We ran SevenNet-l3i5 (machine-learned potential) on Ge2LaO8Ta (space group I-4m2) and found that its Hill shear modulus is 58.38 GPa, its Young's modulus (Voigt–Reuss–Hill average) is 156.4 GPa, its C11 is 274.8 GPa, its C12 is 60.56 GPa, its C13 is 112.9 GPa and its C33 is 372.8 GPa.

When CuRh (space group P-6m2) is calculated with PBE, the total magnetic moment per atom is 0.20 Bohr magnetons per atom.

When B6N5P (space group R3) (-2.4% (0001) biaxial strain) is calculated with GFN1-xTB (tight binding) (remark: doubtful), the me* is 1.00 m0.

We ran PBE+U on CrF7Na2Pd (space group Imma) and found that its largest local spin magnetic moment μ_spin is 2.880 μB.

We ran HSE06@PBE on a 2D sheet of As2S3 and found that its VBM depth below vacuum is 5.78 eV.

We ran PET-OMat-S (machine-learned potential) on B11 CuTi (+0.75% (110) biaxial strain) and found that its E(ε) − E(0) is 1.133 meV/atom and its avg. in-plane stress (+ = tension) is 1.684 GPa.

When diopside (CaMgSi2O6) (space group C2/c) is calculated with PBEsol (remark: without LO-TO splitting), the maximum zone-center phonon frequency (no LO-TO splitting) is 1044 cm⁻¹. When it is measured, the highest zone-centre phonon is 1074 cm⁻¹ (powder, FTIR absorption peak).

When Ge2Sc2Te5 (space group P-3m1) (+0.5% (11-20) biaxial strain) is calculated with r2SCAN+rVV10, the relative change in the (11-20) interplanar spacing is -0.232 %.